Computed values

We ran rVV10 on PtTe in No. 166 and found that its electronic density of states near the Fermi level (within about 0.2 eV) is 0.514 states/eV per atom and its average band velocity magnitude at EF is 7.335 10⁵ m/s. We ran r2SCAN on Cu₃Rh₂ in No. 139 (at 4 GPa) and found that its electronic density of states near the Fermi level (within about 0.2 eV) is 0.851 states/eV per atom, its degree of spin polarisation around EF is -44.08 % and its maximum local spin moment is 0.741 Bohr magnetons. When Ti₂YGe₂ in No. 139 is calculated with WC, the electronic density of states near the Fermi level (within about 0.2 eV) is 1.001 states/eV per atom. When Ni₄Mo in No. 87 is calculated with HSE06, the electronic density of states near the Fermi level (within about 0.2 eV) is 0.611 states/eV per atom. We ran MS1 on W₅Ta in No. 65 and found that its electronic density of states near the Fermi level (within about 0.2 eV) is 0.359 states/eV per atom. When hcp Ni in P63/mmc is calculated with WC, the electronic density of states near the Fermi level (within about 0.2 eV) is 1.963 states/eV per atom, the average band velocity magnitude at EF is 2.031 10⁵ m/s, the degree of spin polarisation around EF is -82.45 % and the maximum local spin moment is 0.660 Bohr magnetons. Experimentally, Ni (Fm-3m) has an ordered moment of 0.6 μB (for Ni, reduced to saturation at 0 K). When Ti₂CP in No. 194 is calculated with PBEsol, the electronic density of states near the Fermi level (within about 0.2 eV) is 0.608 states/eV per atom, the Voigt–Reuss–Hill shear modulus is 104.3 GPa, the isotropic Young's modulus in the Voigt–Reuss–Hill (VRH) scheme is 266.3 GPa, the elastic constant C11 is 268.9 GPa, the elastic constant C12 is 144.8 GPa and the elastic constant C13 is 153.4 GPa. When AlPd₂Nb in No. 123 (at 4 GPa) is calculated with r2SCAN, the electronic density of states near the Fermi level (within about 0.2 eV) is 0.556 states/eV per atom and the average band velocity magnitude at EF is 4.969 10⁵ m/s.